DFT (r2SCAN) run on GeS2 (Pa-3) (remark: doubtful: it includes the strain energy of another functional's geometry) finished: structural energy difference relative to the P3121 form = 378.3 meV/atom
r²SCAN+rVV10 run on W3SSe5 (Cm) finished: average W-site bond length (6 nearest neighbors) = 2.550 angstrom
DFT (r2SCAN) run on ordered Ga0.5Al0.5As0.5Sb0.5 (P3m1), lattice parameters set to GaAlPSb values finished: B0 = 77 GPa
WC run on RuFeP4 (P2/m) (remark: doubtful: the gap is so narrow that the bands may be inverted) finished: harmonic mean of the directional hole effective masses = 0.564 m₀
GLLB-SC run on ZnSnAsP (I212121) finished: conduction-band effective mass = 0.05 m₀
DFT (PBEsol) run on Bi2CdO6 (P-31m) finished: volume = 14.1 Å3/atom; vs experimental value: Bi2CdO6 (P321): volume 13.93 Å³/atom (diffraction)
revM11 run on NaCs2SbO4 (I-4) finished: theoretical minimum direct energy gap = 9.714 eV
HSE06+BSE run on GeBr4 (I-42m), at 6 GPa finished: Eb (lowest direct exciton) = 0.727 eV, energy of the lowest optically active exciton = 3.248 eV, refractive index at 589 nm including excitonic effects = 2.240
DFT (r2SCAN) run on PtCs2Te2 (Immm) finished: theoretical minimum direct energy gap = 1.736 eV
PET-OMat-S+D3(BJ) (machine-learned potential) run on C2H5N11O2 (P-1), at 3 GPa finished: volume = 9.2 Å3/atom; vs experimental value: C2H5N11O2 (P-1) at ambient pressure: volume 10.44 Å³/atom (153 K, diffraction)
DFT-LDA run on Co3Fe2Mn5 (P4/mmm), (100)-plane biaxial strain: +2% finished: spin polarization around the Fermi energy = 76.07 %, maximum atom-resolved spin moment = 2.886 μ_B
DFT (r2SCAN) run on CsRbBr2Cl4 (R-3m) finished: formation energy from the elements = -1.28 eV per atom